Calculated properties

Q: What does SG4 give for Hf3Al [Pm-3n]?
A: The formation energy is -0.15 eV/atom.

Task: estimate the evGW0@r2SCAN result for LiLa2AuO2Te2 [P-4m2].
Answer: calculated smallest valence-to-conduction band gap at the same k-point 2.939 eV

Q: What does TASK give for Mg8SeTe7 [Fmm2] (-0.75% biaxial strain in the (100) plane) (remark: doubtful)?
A: The conduction-band effective mass is 0.35 m0.

Task: estimate the HSE06 result for Ag7Zr6F31 [R-3].
Answer: conduction-band effective mass 0.72 m0

Task: estimate the PBEsol+DMFT result for VSn4S8Se2 [P3m1].
Answer: largest persistent d-electron local moment in the paramagnet 1.118 Bohr magnetons, maximum instantaneous local moment of a d shell 1.999 Bohr magnetons and mass enhancement m*/m 2.071

Q: What does PBEsol give for Sc2GeS4 [Fd-3m]?
A: The formation energy is -1.43 eV/atom.

Q: What does PET-MAD-S 1.6 (machine-learned potential) give for cubic perovskite CsPbBr3?
A: The speed of sound (longitudinal, polycrystalline) is 2.598 km/s, the polycrystalline shear wave velocity is 1.347 km/s and the elastic Debye temperature θD is 129.3 K.

Q: What does OFR2 give for MoW3NiSi7 [Pmm2] (remark: doubtful: it includes the strain energy of another functional's geometry)?
A: The formation energy is 0.15 eV/atom.

Task: estimate the r2SCAN result for MgRh4ZnGa2 [P4/mmm] (P4/mmm order with 100% unlike pairs).
Answer: density of states N(E) averaged over approximately EF ± 0.4 eV 0.284 states/eV per atom

Task: estimate the LDA result for C14H8AuSb6O2 [P-1] (at 3 GPa).
Answer: density of states N(E) averaged over approximately EF ± 0.4 eV 0.100 states/eV per atom

Q: What does r2SCAN give for Fe3CoPd2Ni6 [P4mm] (+0.5% biaxial strain in the (110) plane)?
A: The out-of-plane strain normal to (110) is -0.330 %.

Q: What does HSE06 give for HfAuAg [I4mm] (remark: doubtful: it includes the strain energy of another functional's geometry)?
A: The formation energy is -0.28 eV/atom.

Task: estimate the r2SCAN result for InAsS2 [C2/m].
Answer: volume per atom 25.5 A^3/atom

Task: estimate the PBEsol result for InCuO [P2_1/m].
Answer: volume per atom 16.5 A^3/atom

Task: estimate the PBEsol result for Ba8Sn3GeP8 [P1] (-2.4% biaxial strain in the (001) plane).
Answer: reciprocal of the direction-averaged inverse hole effective mass 0.492 m0, E_strained − E_unstrained 9.424 meV per atom and ⟨σ∥⟩ (tension positive) -2.128 GPa

Q: What does AM05 give for Ti4O5 [I4/m]?
A: The density of states N(E) averaged over approximately EF ± 0.2 eV is 0.441 states/eV per atom.

Q: What does PBEsol give for PtZr3S6Se2 [R-3m] (-1.6% uniaxial strain along [0001])?
A: The volume per atom is 22.0 A^3/atom.

Task: estimate the MACE-MPA-0 (machine-learned potential) result for Ta2Cr2AlC3 [P6_3/mmc].
Answer: Hill-averaged shear modulus GH 143.9 GPa, VRH Young's modulus 352.6 GPa, C11 477.9 GPa, C12 140.2 GPa, C13 129.1 GPa and C33 256.4 GPa

Q: What does PET-MAD-S 1.6 (machine-learned potential) give for Ni3Ga [I4/mmm] (+1.5% uniaxial strain along [110])?
A: The E_strained − E_unstrained is 1.281 meV per atom and the uniaxial tensile stress (negative in compression) is 2.464 GPa.

In experiments on unstrained ScVO4 (I41/amd), the optical gap is 3.49 eV (77 K, lowest band of the luminescence excitation spectrum).
Task: estimate the r2SCAN result for zircon ScVO4 (+3% biaxial strain in the (001) plane).
Answer: calculated band gap 3.05 eV

Q: What does r2SCAN give for CaAl2Bi2 [P6_3/mmc] (remark: doubtful: the gap is so narrow that the bands may be crossed or inverted)?
A: The calculated smallest valence-to-conduction band gap at the same k-point is 0.060 eV.

Q: What does r2SCAN give for AgAlSe2 [P-4m2] (+1.5% biaxial strain in the (001) plane)?
A: The median of the optical transition energies is 5.828 eV, the E_strained − E_unstrained is 2.199 meV per atom and the ⟨σ∥⟩ (tension positive) is 0.964 GPa.

Q: What does r2SCANh give for phenanthrene (C14H10)?
A: The calculated smallest valence-to-conduction band gap at the same k-point is 3.557 eV.

Q: What does SOGGA11 give for Sr2ZrHfO6 [C2/m]?
A: The volume per atom is 14.2 A^3/atom.